Calculated properties

1. BaCo2Si2 [I4/mmm]: DFT-PBEsol mean atomic volume 18.0 Å^3/atom
2. PbTiGeO5 [C2/c], at p = 4 GPa: DFT-r2SCAN mean atomic volume 12.7 Å^3/atom
3. Mg2RuH6 [Fm-3m]: MS2 mean atomic volume 7.9 Å^3/atom
4. MgZr2Pt9 [P4/mmm], (110) in-plane biaxial strain of +1%: DFT-r2SCAN mean atomic volume 16.1 Å^3/atom
5. Ta8Hg [I4/mmm], under uniaxial strain of +0.8% in the [110] direction: DFT-PBEsol mean atomic volume 18.0 Å^3/atom
6. hexagonal close-packed Pd: WC mean atomic volume 14.8 Å^3/atom; vs observed: Pd (Fm-3m): volume 14.75 Å³/atom (diffraction)
7. HfZrOsCo [F-43m]: r2SCAN+rVV10 mean atomic volume 16.7 Å^3/atom
8. MgGa2SnN4 [Amm2]: PET-OMAD-S (machine-learned potential) mean atomic volume 12.7 Å^3/atom
9. Rb2KCu3Sb2 [R-3m]: DFT-PBEsol mean atomic volume 29.4 Å^3/atom
10. MoRu8 [I4/mmm]: PET-OMat-S (machine-learned potential) mean atomic volume 14.0 Å^3/atom
11. AlW8 [I4/mmm]: DFT-r2SCAN mean atomic volume 15.8 Å^3/atom
12. Cr5Ga2C3 [R-3m], at 8 GPa: PET-OMat-S (machine-learned potential) mean atomic volume 10.3 Å^3/atom
13. SnGeSi7C3 [Cm], (001) in-plane biaxial strain of -3%: DFT-r2SCAN mean atomic volume 15.1 Å^3/atom
14. Cu3AgCd2Si2S4Te4 [C2]: DFT-PBEsol mean atomic volume 23.5 Å^3/atom
15. Cu2CaGeTe4 [Ama2]: DFT-PBEsol mean atomic volume 26.4 Å^3/atom
16. TaW2Mo5 [I4/mmm]: DFT-r2SCAN mean atomic volume 15.9 Å^3/atom
17. NiCo5Ge3 [P63/mcm]: DFT-PBEsol mean atomic volume 11.2 Å^3/atom
18. Ni2GeSi [Pmc21], under uniaxial strain of -0.8% in the [100] direction: PET-OMat-S (machine-learned potential) mean atomic volume 12.9 Å^3/atom
19. La2FeCdO6 [R-3]: DFT-r2SCAN mean atomic volume 13.1 Å^3/atom
20. NpOs2Si2 [I4/mmm]: DFT-HSE06 mean atomic volume 16.8 Å^3/atom
21. Mg4LaAl3 [P4/mmm]: DFT-PBEsol mean atomic volume 23.6 Å^3/atom
22. Al5P4Sb [R3m], under uniaxial strain of -0.75% in the [0001] direction: PET-OMat-S (machine-learned potential) mean atomic volume 22.4 Å^3/atom
23. Fe12NiPd3 [Pm-3m]: DFT-PBEsol mean atomic volume 12.1 Å^3/atom
24. CrMn2 [Fd-3m]: DFT-r2SCAN mean atomic volume 11.0 Å^3/atom
25. B19 TiAu [Pmma], at 2.5 GPa: EAM (force field) mean atomic volume 17.6 Å^3/atom; vs observed: TiAu (Pm-3m) at ambient pressure: volume 17.23 Å³/atom (diffraction)
26. Co2N [Pbcn]: SevenNet-l3i5 (machine-learned potential) mean atomic volume 9.2 Å^3/atom; vs observed: Co2N (Pnnm): volume 9.52 Å³/atom (diffraction)
27. TaRh3 [P63/mmc]: SG4 mean atomic volume 14.2 Å^3/atom; vs observed: TaRh3 (Pm-3m): volume 14.38 Å³/atom (diffraction)
28. Mg2HfZrN4 [P2/m]: DFT-PBEsol mean atomic volume 11.2 Å^3/atom
29. Fr9Bi2Sb [Immm], (010) in-plane biaxial strain of -2.25%: PET-MAD-S 1.6 (machine-learned potential) (remark: doubtful: it relaxed to a cell whose proportions differ from the given one's by over 8%) mean atomic volume 58.0 Å^3/atom
30. C16H6Cl2N4 [P21/c], at 1.5 GPa: r2SCAN+D3(BJ) mean atomic volume 10.2 Å^3/atom; vs observed: C16H6Cl2N4 (P21/c) at ambient pressure: volume 11.69 Å³/atom (296 K, diffraction)
31. Ba4PtPd [C2/m]: DFT-PBEsol mean atomic volume 42.8 Å^3/atom
32. Ba3RuFe2O9 [P-3m1]: DFT-HSE06 mean atomic volume 12.7 Å^3/atom